{"compound": "Mg3TeO5", "space_group": "P-1, #2", "method": "the learned potential PET-MAD, at its own relaxed structure and not DFT's", "volume in a learned potential, at its own relaxed structure [Å³ per atom]": 11.63, "formation energy in a learned potential, at its own relaxed structures [eV per atom]": -2.256, "energy above rivals in a learned potential, at its own relaxed structures [meV per atom]": 127}
{"compound": "LaHf3As4", "space_group": "Fmmm, #69", "method": "the learned potential PET-MAD, at its own relaxed structure and not DFT's", "volume in a learned potential, at its own relaxed structure [Å³ per atom]": 22.29, "formation energy in a learned potential, at its own relaxed structures [eV per atom]": -0.975, "energy above rivals in a learned potential, at its own relaxed structures [meV per atom]": 339}
{"compound": "NbZnAlSi", "space_group": "I-4m2, #119", "method": "the learned potential PET-MAD, at its own relaxed structure and not DFT's", "volume in a learned potential, at its own relaxed structure [Å³ per atom]": 14.89, "formation energy in a learned potential, at its own relaxed structures [eV per atom]": -0.351, "energy above rivals in a learned potential, at its own relaxed structures [meV per atom]": 54}
{"compound": "Au4MoO4", "space_group": "P-4", "method": "the learned potential PET-MAD, at its own relaxed structure and not DFT's", "volume in a learned potential, at its own relaxed structure [Å³ per atom]": 22.49, "formation energy in a learned potential, at its own relaxed structures [eV per atom]": -0.670, "energy above rivals in a learned potential, at its own relaxed structures [meV per atom]": 272}
{"compound": "YGeN2", "space_group": "P2/m, #10", "method": "the learned potential PET-MAD, at its own relaxed structure and not DFT's", "volume in a learned potential, at its own relaxed structure [Å³ per atom]": 14.00, "formation energy in a learned potential, at its own relaxed structures [eV per atom]": -0.926, "energy above rivals in a learned potential, at its own relaxed structures [meV per atom]": 132}
{"compound": "Sr7Sn2O9", "space_group": "P-3, #147", "method": "the learned potential PET-MAD, at its own relaxed structure and not DFT's", "volume in a learned potential, at its own relaxed structure [Å³ per atom]": 17.69, "formation energy in a learned potential, at its own relaxed structures [eV per atom]": -2.581, "energy above rivals in a learned potential, at its own relaxed structures [meV per atom]": 114}
{"compound": "Bi2Zn2Te5", "space_group": "P-3m1, #164", "method": "the learned potential PET-MAD, at its own relaxed structure and not DFT's", "volume in a learned potential, at its own relaxed structure [Å³ per atom]": 33.79, "formation energy in a learned potential, at its own relaxed structures [eV per atom]": -0.375, "energy above rivals in a learned potential, at its own relaxed structures [meV per atom]": 51}
{"compound": "Zn3P2 (trizinc diphosphide)", "space_group": "I-42d, #122", "method": "the learned potential PET-MAD, at its own relaxed structure and not DFT's", "volume in a learned potential, at its own relaxed structure [Å³ per atom]": 18.04, "formation energy in a learned potential, at its own relaxed structures [eV per atom]": -0.227, "energy above rivals in a learned potential, at its own relaxed structures [meV per atom]": 67, "experiment": "Zn3P2 (P42/nmc): volume 18.59 Å³/atom (diffraction), formation enthalpy -159.1 kJ/mol (298 K)"}
{"compound": "Pt3P2", "space_group": "Cm", "method": "the learned potential PET-MAD, at its own relaxed structure and not DFT's", "volume in a learned potential, at its own relaxed structure [Å³ per atom]": 16.84, "formation energy in a learned potential, at its own relaxed structures [eV per atom]": -0.468, "energy above rivals in a learned potential, at its own relaxed structures [meV per atom]": 73}
{"compound": "BaNi2Cu2Au2ZnSn2", "space_group": "Cm, #8", "method": "the learned potential PET-OMATPES, at its own relaxed structure and not DFT's", "volume in a learned potential, at its own relaxed structure [Å³ per atom]": 19.11, "formation energy in a learned potential, at its own relaxed structures [eV per atom]": -0.350, "energy above rivals in a learned potential, at its own relaxed structures [meV per atom]": 48}
{"compound": "BaAu", "space_group": "Cmcm", "method": "the learned potential PET-MAD, at its own relaxed structure and not DFT's", "volume in a learned potential, at its own relaxed structure [Å³ per atom]": 33.26, "formation energy in a learned potential, at its own relaxed structures [eV per atom]": -0.831, "energy above rivals in a learned potential, at its own relaxed structures [meV per atom]": -31, "experiment": "BaAu (Pnma): volume 32.83 Å³/atom (diffraction)"}
{"compound": "Nb2Ge", "space_group": "P42/mnm, #136", "method": "the learned potential PET-MAD, at its own relaxed structure and not DFT's", "volume in a learned potential, at its own relaxed structure [Å³ per atom]": 16.87, "formation energy in a learned potential, at its own relaxed structures [eV per atom]": -0.326, "energy above rivals in a learned potential, at its own relaxed structures [meV per atom]": 180}
{"compound": "MgP", "space_group": "Pbca", "method": "the learned potential PET-MAD, at its own relaxed structure and not DFT's", "volume in a learned potential, at its own relaxed structure [Å³ per atom]": 20.32, "formation energy in a learned potential, at its own relaxed structures [eV per atom]": -0.573, "energy above rivals in a learned potential, at its own relaxed structures [meV per atom]": 140}
{"compound": "LaAl", "space_group": "Cmcm, #63", "method": "the learned potential PET-MAD, at its own relaxed structure and not DFT's", "volume in a learned potential, at its own relaxed structure [Å³ per atom]": 26.47, "formation energy in a learned potential, at its own relaxed structures [eV per atom]": -0.455, "energy above rivals in a learned potential, at its own relaxed structures [meV per atom]": -14}
{"compound": "SrSO4 (strontium sulphate)", "space_group": "P21/m, #11", "method": "the learned potential PET-MAD, at its own relaxed structure and not DFT's", "volume in a learned potential, at its own relaxed structure [Å³ per atom]": 12.96, "formation energy in a learned potential, at its own relaxed structures [eV per atom]": -2.394, "energy above rivals in a learned potential, at its own relaxed structures [meV per atom]": 38, "experiment": "SrSO4 (Pnma): volume 12.83 Å³/atom (diffraction), formation enthalpy -1444.7 kJ/mol (298 K)"}
{"compound": "MoNiIrSi2", "space_group": "Pnma, #62", "method": "the learned potential PET-OMATPES, at its own relaxed structure and not DFT's", "volume in a learned potential, at its own relaxed structure [Å³ per atom]": 13.43, "formation energy in a learned potential, at its own relaxed structures [eV per atom]": -0.340, "energy above rivals in a learned potential, at its own relaxed structures [meV per atom]": 243}
{"compound": "CrC3O6", "space_group": "P-1, #2", "method": "the learned potential PET-OMATPES, at its own relaxed structure and not DFT's", "volume in a learned potential, at its own relaxed structure [Å³ per atom]": 10.71, "formation energy in a learned potential, at its own relaxed structures [eV per atom]": -1.435, "energy above rivals in a learned potential, at its own relaxed structures [meV per atom]": 45}
{"compound": "CuC", "space_group": "F-43m", "method": "the learned potential PET-MAD, at its own relaxed structure and not DFT's", "volume in a learned potential, at its own relaxed structure [Å³ per atom]": 11.11, "formation energy in a learned potential, at its own relaxed structures [eV per atom]": 1.656, "energy above rivals in a learned potential, at its own relaxed structures [meV per atom]": 1656}
{"compound": "YMo3N6", "space_group": "P63/mcm", "method": "the learned potential PET-MAD, at its own relaxed structure and not DFT's", "volume in a learned potential, at its own relaxed structure [Å³ per atom]": 12.58, "formation energy in a learned potential, at its own relaxed structures [eV per atom]": -0.810, "energy above rivals in a learned potential, at its own relaxed structures [meV per atom]": -7}
{"compound": "NiGeAs2", "space_group": "P-1, #2", "method": "the learned potential PET-OMATPES, at its own relaxed structure and not DFT's", "volume in a learned potential, at its own relaxed structure [Å³ per atom]": 19.00, "formation energy in a learned potential, at its own relaxed structures [eV per atom]": -0.061, "energy above rivals in a learned potential, at its own relaxed structures [meV per atom]": 158}
{"compound": "Mo13Si9", "space_group": "P1", "method": "the learned potential PET-MAD, at its own relaxed structure and not DFT's", "volume in a learned potential, at its own relaxed structure [Å³ per atom]": 14.52, "formation energy in a learned potential, at its own relaxed structures [eV per atom]": -0.252, "energy above rivals in a learned potential, at its own relaxed structures [meV per atom]": 157}
{"compound": "Se", "space_group": "P-3m1", "method": "the learned potential PET-MAD, at its own relaxed structure and not DFT's", "volume in a learned potential, at its own relaxed structure [Å³ per atom]": 25.47, "formation energy in a learned potential, at its own relaxed structures [eV per atom]": 0.240, "energy above rivals in a learned potential, at its own relaxed structures [meV per atom]": 244, "experiment": "Se (P21/c): volume 29.81 Å³/atom (299 K, diffraction); Se (amorphous): formation enthalpy 1.2 kcal/mol (298 K, glassy)"}
{"compound": "Zn3Sb2", "space_group": "C2/m", "method": "the learned potential PET-MAD, at its own relaxed structure and not DFT's", "volume in a learned potential, at its own relaxed structure [Å³ per atom]": 25.47, "formation energy in a learned potential, at its own relaxed structures [eV per atom]": -0.042, "energy above rivals in a learned potential, at its own relaxed structures [meV per atom]": 26, "experiment": "Zn3Sb2 (phase not stated): formation enthalpy -0.0632 eV/atom (298 K)"}